Simulation summary

SevenNet-l3i5 (machine-learned potential) predicts that Mg3Zn5O8 (space group P3m1) (P3m1 order with 12% unlike pairs) has an E$_{rel}$ (reference: P3m1 ordering, 38% unlike pairs) of 4.067 meV per atom.
PBE predicts that rhombohedral indium oxide has an electron effective mass m* of 0.14 mₑ. In the lab, In2O3 (Ia-3) shows an electron mass of 0.3 m_e (density-of-states).
Stillinger-Weber (force field) gives rhombohedral Cd$_6$HgTe$_7$ (space group R3m, #160) (+1.5% [0001] uniaxial strain) an average volume per atom of 34.2 A^3/atom.
r²SCAN predicts that orthorhombic CrO$_3$ (chromium trioxide) (space group Ama2, #40) (uniaxial [100] strain of +3%, laterally clamped) (remark: doubtful) has an electron effective mass m* of 4.63 mₑ.
PBEsol predicts that orthorhombic RbYOSe (space group Pmm2, #25) (lattice parameters set to RbLaOSe values) has a Debye temperature derived from elastic moduli of 220.7 K.
PBE gives orthorhombic PbSrTi$_2$O$_6$ (space group Amm2, #38) (remark: doubtful) an electron effective mass m* of 1.02 mₑ.
PBEsol gives trigonal Mn$_2$NCl (space group P3m1, #156) a total magnetic moment per atom of 0.69 Bohr magnetons per atom.
MACE-MPA-0 (machine-learned potential) gives trigonal GeC (germanium carbide) (space group P3m1, #156) (biaxially strained by -3% in the (0001) plane) a frequency of the lowest Γ-point optical mode (negative values denote imaginary frequencies) of 87.98 cm-1.
LDA predicts that LaRu3Si2 (space group P6/mmm) has a heat of formation of -0.62 eV per atom.
revPBE predicts that orthorhombic AsNbSe$_4$ (space group Cmmm, #65) has a N(E$_F$) of 0.262 states/eV per atom.
WC predicts that alpha-pentatantalum trisilicide (biaxially strained by +1% in the (110) plane) has a density of states within about 0.4 eV of the Fermi energy of 0.374 states/eV per atom.
PBE+U gives Cs2CoSiO4 (space group Cmc21) a largest atomic spin magnetic moment of 2.660 μ_B.
MS2 gives trigonal GaAl$_2$AsSb$_2$ (space group P3m1, #156) an average volume per atom of 26.8 A^3/atom.
PBE+U gives monoclinic LiRh$_3$Ni$_2$O$_8$ (space group Cm, #8) an average volume per atom of 11.0 A^3/atom.
LDA gives orthorhombic GeSiCSn (space group Pmn2$_1$, #31) (+3% [100] uniaxial strain) a density of states within about 0.2 eV of the Fermi energy of 0.268 states/eV per atom.
PBE0@PBE gives monoclinic GaAlO$_3$ (biaxially strained by -1% in the (001) plane) a computed band gap of 6.01 eV. Experiment gives GaAlO3 (alloy, R-3c) a band gap of 6.45 eV (film, XPS energy-loss onset).
PBE gives Rb3PtO2 (space group P42/mnm) an average volume per atom of 26.5 A^3/atom.
PBEsol gives tetragonal FePt$_2$Au (space group P4/mmm, #123) (remark: not the ground state) a frequency of the lowest Γ-point optical mode (negative values denote imaginary frequencies) of 98.44 cm-1.
PBEsol+D3(BJ) predicts that Ga2NAs (space group P-4m2) (remark: doubtful: it includes the strain energy of another functional's geometry) has a heat of formation of -0.16 eV per atom.
PBE predicts that a sheet of MoWS3Se has a computed band gap of 1.67 eV.
PBEsol predicts that hexagonal iron telluride (+1% [0001] uniaxial strain) has a total magnetic moment per atom of 0.74 Bohr magnetons per atom.
MACE-MPA-0 (machine-learned potential) predicts that trigonal Zr$_3$CN$_2$ (space group P-3m1, #164) (+2.25% [1-100] uniaxial strain) has an average volume per atom of 12.6 A^3/atom.
EAM (force field) predicts that CoNi3Al4 (space group R-3m) (-1.5% biaxial strain in the (0001) plane) has an elastic strain energy of 6.052 meV per atom and an avg. in-plane stress (+ = tension) of -5.720 GPa.
HSE06@PBE predicts that TaPO5 (space group C2/c) (remark: doubtful: the k-points may have missed a band edge, or a crossing of bands) has a computed band gap of 5.57 eV.